compound  space group  system  experimental value  method  formation energy per atom [eV per atom]
Cu$_{4}$O (copper oxide)  C2/m, #12  -  -  r²SCAN  -0.3
Y4MnFe3O12  Pc  -  -  r²SCAN  -2.9
Rb2FeAl3  P4/nmm  -  -  r²SCAN  0.0
Cu$_{3}$FS  P$\bar{1}$, #2  -  -  r2SCAN+rVV10  -0.6
intermetallic ScRhCu$_{2}$  P4$_{2}$/mmc, #131  -  -  r²SCAN  -0.4
Sc2ZrO5  P-1  -  -  r²SCAN  -3.8
Ti2BC  Pmma  -  -  r²SCAN  -0.9
BHfO$_{5}$Rh  P2$_{1}$/c, #14  -  -  r²SCAN  -2.4
zinc orthosilicate phase III  -  -  Zn2SiO4 (R-3): formation enthalpy = -1643 kJ/mol (298 K, Kubaschewski's thermochemical tables)  GGA-PBEsol  -2.1
KNiO$_{2}$ (potassium nickel oxide)  C2/c, #15  -  -  r2SCAN+U  -1.2
AlOPZn  P2, #3  -  -  r2SCAN+rVV10  -1.5
YCu$_{3}$O$_{6}$ (yttrium copper oxide)  C2/c, #15  -  -  r²SCAN  -1.4
TbTiVN$_{4}$ (terbium titanium vanadium nitride)  P2$_{1}$2$_{1}$2$_{1}$, #19  -  -  r²SCAN  -1.4
ZrNbN$_{3}$ (zirconium niobium nitride)  R3c, #161  -  -  r²SCAN  -1.4
LuIrO$_{4}$ (lutetium iridium oxide)  Cmmm, #65  nonmagnetic calculation  -  r²SCAN  -2.0
Al$_{3}$C$_{2}$ (aluminum carbide)  P$\bar{3}$m1, #164  -  -  r²SCAN  -0.1
YAl$_{3}$S$_{6}$ (yttrium aluminum sulfide)  P2$_{1}$/c, #14  -  -  r2SCAN+rVV10  -1.5
wurtzite MgO  P63mc  -  MgO (Fm-3m): formation enthalpy = -601.6 kJ/mol, or -3.118 eV/atom (298 K, microcrystal)  r²SCAN  -2.9
Ni$_{3}$CuGe$_{4}$ (nickel copper germanide)  Pm, #6  -  -  r2SCAN+rVV10  -0.2
NiCu$_{4}$P$_{2}$ (nickel copper phosphide)  Ibam, #72  -  -  r2SCAN+rVV10  -0.1
Fe$_{2}$Ga$_{2}$VO$_{8}$ (iron gallium vanadium oxide)  Cm, #8  -  -  r2SCAN+U  -2.0
Nb$_{3}$Pd$_{4}$C$_{3}$ (niobium palladium carbide)  P4/nmm, #129  -  -  r²SCAN  -0.4
GeSTe  I4/mmm, #139  -  -  r2SCAN+rVV10  0.0
Mn$_{2}$SnGe (manganese tin germanide)  P1, #1  -  -  r²SCAN  -0.1